How well do first-principles methods describe C8H8O4W (Aea2)?

### Volume
| source | value | notes |
|---|---|---|
| r²SCAN+rVV10 | 11.12 Å³/atom | calculated |
| lab | 11.86 Å³/atom | 200 K, diffraction |